Calculated properties

| Crystal | Space group | Theory | Remark | Result | experimental value |
|---|---|---|---|---|---|
| FeMn3 | Pmmm, orthorhombic | r2SCAN meta-GGA | - | density 6.92 g/cm3; formation energy ΔEcp relative to the most competing phases 40 meV atom⁻¹; cohesive energy Ec 3.55 eV atom⁻¹; density of states at the Fermi level 0.66 per eV per atom | - |
| ZrLiSe2 | P-3m1, trigonal | r2SCAN+rVV10 | - | volume per atom 19.9 Å^3/atom | - |
| (110) In2Te2S surface | Cc, monoclinic | r2SCAN meta-GGA | may be polar | E_surf 0.39 J m⁻² | - |
| half-Heusler PtYSb | - | r2SCAN meta-GGA | - | volume per atom 23.8 Å^3/atom | volume 23.05 Å³/atom (diffraction) |